| Compound | Symmetry | System | Functional | Remark | Result | lab value |
|---|---|---|---|---|---|---|
| zincite (ZnO) | - | +0.75% biaxial strain in the (0001) plane | SevenNet-0 (machine-learned potential) | - | volume 12.5 Å3/atom | unstrained ZnO (P63mc): volume 11.80 Å³/atom (diffraction) |
| rhombohedral Al4C3 | R-3m | - | HSE06 | - | calculated band-gap energy 2.17 eV | band gap 3.0 eV (approximate value) |
| Mn2NCl | P3m1 | - | PBE | - | average DOS within approximately ±0.2 eV of the Fermi level 0.592 states/eV per atom; avg. Fermi velocity vF 1.946 10⁵ m/s; spin polarisation in the vicinity of the Fermi level 26.73 %; largest single-site spin moment (m_max) 3.265 μ_B | - |
| Fe3Ni3C2 | C2 | -3% uniaxial strain along [001] | PBEsol | - | volume 9.5 Å3/atom | - |
| ordered CsGeBr1.5I1.5 | Cm | - | PBE+D3(BJ) | - | direction-averaged hole mass mh (harmonic mean) 0.058 m_0 | - |
| TaTiCSi | R3m | - | PET-OMAD-S (machine-learned potential) | - | volume 13.2 Å3/atom | - |
| ordered Sc0.5In0.5N | P3m1 | on the lattice of ScGaN2 | PBE0 | - | calculated lowest direct bandgap 3.751 eV | - |
| PtCoNi6 | R-3m | - | PBE | - | magnetic moment 0.68 μ_B/atom | - |
| Hf3CN2 | P21/m | +2% biaxial strain in the (001) plane | PET-OMAD-S (machine-learned potential) | - | volume 12.0 Å3/atom | - |
| Pd6MnO8 | Fm-3m | - | PET-OMat-S (machine-learned potential) | - | minimum optical phonon frequency ω_min at the Γ point (imaginary modes negative) -254.4 cm⁻¹ | - |
| ordered In0.5Al0.5As0.5Sb0.5 | Pm | +1.5% uniaxial strain along [100] | r2SCAN | - | longest As bond length in the first coordination shell 2.723 Å | - |
| Mo3SSe5 | - | atomically thin sheet | r2SCAN | doubtful | ionization potential (IP) 5.53 eV | - |
| RuNi3Si8 | Cmmm | - | rev-vdW-DF2 | - | average DOS within approximately ±0.4 eV of the Fermi level 0.239 states/eV per atom | - |
| ordered Sc0.8Al0.2N | R-3m | - | PBE | - | elastic constant C33 444.8 GPa; elastic constant C44 137.9 GPa; Poisson's ratio from the Hill-averaged bulk and shear moduli 0.214; polycrystalline longitudinal sound velocity 9.748 km/s; polycrystalline shear wave velocity 5.883 km/s; Debye temperature derived from elastic moduli 872.8 K | - |
| ordered ZnS0.5Se0.25Te0.25 | Pmm2 | -3% biaxial strain in the (010) plane, other dimensions held | TPSS | - | conduction-band effective mass 0.15 m_0 | - |
| Cs2S3 | Cmc2_1 | +1.8% shear strain between [010] and [001] | r2SCAN | - | direction-averaged hole mass mh (harmonic mean) 3.723 m_0; strain energy 0.220 meV per atom; shear component of the stress tensor 0.113 GPa | - |
| Ta4GeAlC2 | P-6m2 | - | PBE | - | heat of formation -0.52 eV per atom | - |
| ScGaBN3 | P-3m1 | - | r2SCAN | - | volume 10.8 Å3/atom | - |
| RbC8 | P6/mmm | +1% biaxial strain in the (0001) plane | r²SCAN+D4 | - | average DOS within approximately ±0.2 eV of the Fermi level 0.226 states/eV per atom | - |
| ordered Mg0.25Cd0.25Zn0.5O | C2 | C2 order | PBE | doubtful: it relaxed to a cell whose proportions differ from the given one's by over 8% | calculated band-gap energy 0.93 eV | - |
| NbW3 | P4/mmm | - | PBEsol | - | density 16.65 g cm⁻³; average nearest-neighbour interatomic distance 2.753 Å; cell length a 4.495 Å; cell parameter along the c axis 3.179 Å; average distance from the W site to its 8 nearest neighbors 2.753 Å | - |
| Au3Ag2Sn | C2/m | - | PBEsol | - | calculated band-gap energy 0.00 eV | - |
| NiBr2 | P-3m1 | started as C2/m | r2SCAN | - | largest single-site spin moment (m_max) 1.503 μ_B | NiBr2 (CdCl2 type, R-3m): ordered moment 2 μB (for Ni) |
| BiNbC2 | P63mc | at 0.5 GPa | PBE+D3(BJ) | doubtful: the gap is so narrow that the bands may be inverted | conduction-band effective mass 0.46 m_0 | - |